DFT results

Ca₂CsKP₂ in Pmmm, no. 47
functional: PW91
remark: doubtful: it includes the strain energy of another functional's geometry
formation energy: -0.59 eV per atom

Cs2BiSbO4 in C2, C2 order with 33% unlike pairs
functional: PBE+D3
mean electron effective mass: 0.92 electron masses

Co₅Pd₃ in Pm, no. 6
functional: SevenNet-l3i5 (machine-learned potential)
remark: without LO-TO splitting
highest zone-center phonon frequency: 325 cm⁻¹

CdZn4S5 in R3m
functional: PW91
formation energy: -0.80 eV per atom

AgFe₅O₈ in Pmna, no. 53
functional: PBE+U
formation energy: -1.48 eV per atom

SrCl2 in Pnnm
functional: DFT (PBEsol)
density: 2.699 g/cm³
mean distance to the nearest neighbour: 2.868 Å
lattice constant a: 6.614 Å
lattice constant b: 6.647 Å
lattice constant c: 4.436 Å
mean distance from the Sr site to its 6 nearest neighbours: 2.871 Å
experimental value: SrCl2 (Fm-3m): density = 3.05 g/cm³ (given as specific gravity)

zinc-blende SeZn in F4̄3m, no. 216
functional: DFT-LDA
formation energy: -0.66 eV per atom
experimental value: formation enthalpy = -163 kJ/mol (298 K)

Sn3SiGe4 in P-43m
functional: DFT (PBE)
shear modulus (Hill average): 33.16 GPa
Young's modulus (Hill average): 81.62 GPa
elastic constant C11: 83.13 GPa
elastic constant C12: 34.24 GPa
elastic constant C44: 40.66 GPa

ZrTiNb2N4 in R3m, -2% biaxial strain in the (0001) plane
functional: r2SCAN meta-GGA
remark: doubtful
energy relative to the unstrained cell: 12.94 meV/atom

MoN₂Zr in R3̄m, no. 166
functional: DFT-LDA
density of states within about 0.2 eV of the Fermi level: 0.549 states/eV per atom
mean Fermi velocity: 4.765 10⁵ m/s

As₃BGa₂ in Imm2, no. 44, (010) biaxial strain, ε_∥ = -3%, ε_⊥ = 0
functional: DFT-LDA
energy relative to the unstrained cell: 25.02 meV/atom
mean in-plane stress, positive in tension: -7.556 GPa

CoIn₃ in P4₂/mnm, no. 136, (001) in-plane biaxial strain of -1.5%
functional: PET-OMAD-S (machine-learned potential)
volume: 19.8 Å³ per atom
experimental value: unstrained CoIn3 (P42/mnm): volume = 20.70 Å³/atom (diffraction)

Al₂BiSb in P4mm, no. 99
functional: r²SCAN+D3(BJ)
remark: doubtful: it includes the strain energy of another functional's geometry
formation energy: 0.04 eV per atom

cubic perovskite CsF₃Mg
functional: DFT (PBEsol)
volume: 14.6 Å³ per atom

Hf2N2ClBr in Pmm2
functional: PET-OMat-S+D3(BJ) (machine-learned potential)
lowest optical phonon at the zone centre (negative if imaginary): 58.74 cm⁻¹

FePt3B4 in Cm, on the lattice of FeNi3B4
functional: DFT (PBEsol)
mean distance to the nearest neighbour: 1.904 Å
mean distance from the Pt site to its 7 nearest neighbours: 2.147 Å

MnO₃Sb in R3m, no. 160, (0001) biaxial strain, ε_∥ = -3%, ε_⊥ = 0
functional: DFT (PBEsol)
remark: doubtful
density of states within about 0.2 eV of the Fermi level: 0.185 states/eV per atom
spin polarisation near the Fermi level: 39.61 %

HgMgSe₂ in P3m1, no. 156, under uniaxial strain of -2.25% in the [11̄00] direction
functional: HSE06@PBE
theoretical smallest direct gap: 1.066 eV

SrCaHf2O6 in Fm-3m
functional: DFT (PBEsol)
mean electron effective mass: 0.48 electron masses

zinc-blende HgSe, (111) in-plane biaxial strain of +1.2%
functional: Stillinger-Weber (force field)
volume: 28.5 Å³ per atom
experimental value: unstrained HgSe (F-43m): volume = 27.98 Å³/atom (diffraction)

Al₈AsP₃Sb₄ in R3m, no. 160, pressurized to 4.5 GPa
functional: DFT (PBEsol)
change in volume: -5.962 %

MnP-type AsRu
functional: AM05
density of states within about 0.2 eV of the Fermi level: 0.729 states/eV per atom

Hf₂Se₆Ti in P3̄m1, no. 164, cell parameters taken from Hf₂ZrSe₆
functional: PBE+D3(BJ)
mean distance to the nearest neighbour: 2.649 Å
mean distance from the Ti site to its 6 nearest neighbours: 2.599 Å

CuNi in Cmmm, no. 65
functional: LAK
theoretical band gap: 0.00 eV